Computed values

Experiment gives LiB3O5 (Pna21) a band gap of 7.75 eV (298 K, direct) and a density of 2.47 g/cm³ (single crystal, X-ray density, X-ray diffraction). Within HSE, LBO (lithium triborate) (#33) is found to have a computed Eg^dir of 8.32 eV and a density of 2.47 g/cc.
Within HSE, KBa(CO3)F (P-6m2) is found to have a computed Eg^dir of 5.68 eV.
Within HSE, BaBOF3 (Ama2) is found to have a computed Eg^dir of 8.03 eV.
As measured, Se (P3121) has a smallest direct gap of 1.95 eV (at an unstated temperature). trigonal selenium was studied in HSE, where its computed Eg^dir equals 1.81 eV.
Within HSE, NaTbS₂ (#166) (remark: 4f levels left out) is found to have a computed Eg^dir of 3.92 eV.
As measured, Li2SnTeO6 (Pnn2) has a band gap of 4.0 eV. Within HSE, Li₂SnTeO₆ (#34) is found to have a computed Eg^dir of 4.21 eV.
KMnHO (#29) was studied in HSE, where its computed Eg^dir equals 3.91 eV.
Within HSE, LaTaO4 (I41/a) is found to have a computed Eg^dir of 6.53 eV.